compound  symmetry  case  functional  remark  result  experiment
Hf2Zr3S7Se3  -  Ti substituting for Hf (next to 2 S and 4 Se) in a sheet, 1 in 4  HSE  -  theoretical widest band gap in the vicinity of the Fermi level 1.419 eV; theoretical E_LUMO − E_HOMO 1.419 eV  -
AlGaIn₂O₆  P1, no. 1  -  HSE06@PBE  -  theoretical widest band gap in the vicinity of the Fermi level 2.995 eV; theoretical E_LUMO − E_HOMO 2.995 eV  -
AlGa₆P₇  R3m, no. 160  substitutional As impurity at the P site (As_P) (site 3 of 7), 1 in 21  HSE  -  theoretical widest band gap in the vicinity of the Fermi level 2.206 eV; theoretical E_LUMO − E_HOMO 2.206 eV  -
Sn₂Pb₄S₃Se₃  Pmm2, no. 25  -  PBE0  doubtful: the k-mesh, or the interpolation on it, may be too coarse  theoretical widest band gap in the vicinity of the Fermi level 0.876 eV; theoretical E_LUMO − E_HOMO 0.876 eV  -
MgCd5Se4Te2  P3m1  Bi substituting for Se (site 3 of 4), 1 in 12  HSE  doubtful: a missing or small moment may come from starting with too little spin, or none  theoretical widest band gap in the vicinity of the Fermi level 1.036 eV; total spin moment per cell 0.000 μ_B; largest atomic spin magnetic moment 0.000 μ_B  -
Ag₂Ba₂SeTeF₂  P4mm, no. 99  substitutional Sb impurity at the Te site (Sb_Te), 1 in 4  DD-r2SCANH  -  theoretical widest band gap in the vicinity of the Fermi level 1.645 eV; theoretical E_LUMO − E_HOMO 0.000 eV; largest atomic spin magnetic moment 0.292 μ_B  -
MnAgLi₂Cl₆  P1, no. 1  -  HISS  -  theoretical widest band gap in the vicinity of the Fermi level 2.253 eV; largest atomic spin magnetic moment 3.899 μ_B  -
Zn₄SSeTe₂  Pmm2, no. 25  neutral S vacancy defect (Vac_S), 32-atom cell  r²SCAN  -  theoretical widest band gap in the vicinity of the Fermi level 1.891 eV; theoretical E_LUMO − E_HOMO 1.891 eV  -
Ga2Al2BAs5  Cm  -  SCAN  -  theoretical widest band gap in the vicinity of the Fermi level 1.055 eV; theoretical E_LUMO − E_HOMO 1.055 eV  -
cubic perovskite SnBaO₃  -  substitutional Na impurity at the Sn site (Na_Sn), 1 in 8  HISS  -  theoretical widest band gap in the vicinity of the Fermi level 3.832 eV; theoretical E_LUMO − E_HOMO 0.000 eV; total spin moment per cell 3 μ_B; largest atomic spin magnetic moment 0.304 μ_B  undoped SnBaO3 (perovskite, Pm-3m): band gap 3.1 eV
Cd₆MgSe₆Te  R3m, no. 160  neutral Cd vacancy defect (Vac_Cd) (site 4 of 6), 42-atom cell  GGA-PBEsol  -  theoretical widest band gap in the vicinity of the Fermi level 0.477 eV; theoretical E_LUMO − E_HOMO 0.000 eV  -
ordered Mg₀.₆₂₅Zn₀.₃₇₅O  F222, no. 22  -  GGA-PBEsol  -  theoretical widest band gap in the vicinity of the Fermi level 2.667 eV; theoretical E_LUMO − E_HOMO 2.667 eV  -
HgCd₂SeTe₂  Cm, no. 8  neutral Te vacancy defect (Vac_Te) (next to 2 Cd and 2 Hg), 36-atom cell  DD-r2SCANH  -  theoretical widest band gap in the vicinity of the Fermi level 1.586 eV; theoretical E_LUMO − E_HOMO 1.586 eV  -
Pb₂Mg₂S₃Se  Pm, no. 6  -  r²SCAN  -  theoretical widest band gap in the vicinity of the Fermi level 1.094 eV; theoretical E_LUMO − E_HOMO 1.094 eV  -
FeSeS  P2₁/c, no. 14  neutral S interstitial (Sᵢ), 24-atom cell  evGW0@r2SCAN  -  theoretical widest band gap in the vicinity of the Fermi level 0.902 eV; theoretical E_LUMO − E_HOMO 0.902 eV  -
Cr₂MnSe₄  P1̄, no. 2  -  r2SCANh  -  theoretical widest band gap in the vicinity of the Fermi level 1.138 eV; theoretical E_LUMO − E_HOMO 1.138 eV; largest atomic spin magnetic moment 4.353 μ_B  -
Na2SiTeO6  R3  -  r2SCAN+D3(BJ)  -  theoretical widest band gap in the vicinity of the Fermi level 4.197 eV; theoretical E_LUMO − E_HOMO 4.197 eV  -
V₂Gd₂O₇  P1̄, no. 2  neutral Gd vacancy defect (Va_Gd) (site 1 of 2), 44-atom cell  HSE  not the ground state  theoretical widest band gap in the vicinity of the Fermi level 1.481 eV; theoretical E_LUMO − E_HOMO 0.991 eV; total spin moment per cell 54 μ_B; largest atomic spin magnetic moment 6.932 μ_B  -
LiZn2GaSe4  I-42m  -  HSE  -  theoretical widest band gap in the vicinity of the Fermi level 2.698 eV; theoretical E_LUMO − E_HOMO 2.698 eV  -
Al₃Ga₂InAs₆  R3, no. 146  substitutional Si impurity at the As site (Si_As) (site 2 of 4), 1 in 24  HSE  -  theoretical widest band gap in the vicinity of the Fermi level 1.486 eV; theoretical E_LUMO − E_HOMO 0.000 eV  -
MgZn3S4  P-43m  -  HSE  -  theoretical widest band gap in the vicinity of the Fermi level 3.509 eV; theoretical E_LUMO − E_HOMO 3.509 eV  Zn0.75Mg0.25S (alloy, P63mc): band gap 3.95 eV (film, 300 K, optical transmission)
tetragonal PbTiO3  P4mm  -  DD-PBE0  -  theoretical widest band gap in the vicinity of the Fermi level 2.862 eV; theoretical E_LUMO − E_HOMO 2.862 eV  -
ilmenite-type MgSiO₃  -  -  HSE06+SOC  -  theoretical widest band gap in the vicinity of the Fermi level 8.219 eV; theoretical E_LUMO − E_HOMO 8.219 eV  MgSiO3 (enstatite, Pbca): band gap 8.8 eV (300 K, normal-incidence specular reflectance)
SrMoO4  C2/c  -  optB88-vdW  -  theoretical widest band gap in the vicinity of the Fermi level 3.458 eV; theoretical E_LUMO − E_HOMO 3.458 eV  -
RhCuF₆  R3̄, no. 148  neutral H at an interstitial site (Hᵢ), 32-atom cell  r²SCAN  -  theoretical widest band gap in the vicinity of the Fermi level 1.426 eV; theoretical E_LUMO − E_HOMO 0.000 eV  -
zircon-type VLaO₄  -  substitutional Sc impurity at the vanadium site (Sc_V), 1 in 6  HSE  -  theoretical widest band gap in the vicinity of the Fermi level 3.304 eV; theoretical E_LUMO − E_HOMO 0.000 eV; largest atomic spin magnetic moment 0.393 μ_B  undoped VLaO4 (monoclinic monazite, P21/c): band gap 3.5 eV (powder)
KIBr6  P-1  neutral Br vacancy (next to 1 I), 24-atom cell  r²SCAN  -  theoretical widest band gap in the vicinity of the Fermi level 1.020 eV; theoretical E_LUMO − E_HOMO 1.020 eV  -
Cd₆Se₅Te  Pmm2, no. 25  neutral Te interstitial (Teᵢ), 24-atom cell  GW (G0W0@r2SCAN)  -  theoretical widest band gap in the vicinity of the Fermi level 1.022 eV; theoretical E_LUMO − E_HOMO 1.022 eV  -
W₂NdKO₈  C2/m, no. 12  -  HSE  doubtful  theoretical widest band gap in the vicinity of the Fermi level 5.145 eV; theoretical E_LUMO − E_HOMO 5.145 eV  -
Au₃Rb₂CsAs₂  R3̄m, no. 166  -  HSE  -  theoretical widest band gap in the vicinity of the Fermi level 1.769 eV; theoretical E_LUMO − E_HOMO 1.769 eV  -
FeMg₂BaH₈  P3̄m1, no. 164  -  PBE0  -  theoretical widest band gap in the vicinity of the Fermi level 4.287 eV; theoretical E_LUMO − E_HOMO 4.287 eV  -
CaGeO₃ wollastonite  P1̄, no. 2  substitutional Sr impurity at the Ca site (Sr_Ca) (site 3 of 3), 1 in 6  HSE  -  theoretical widest band gap in the vicinity of the Fermi level 5.404 eV; theoretical E_LUMO − E_HOMO 5.404 eV  -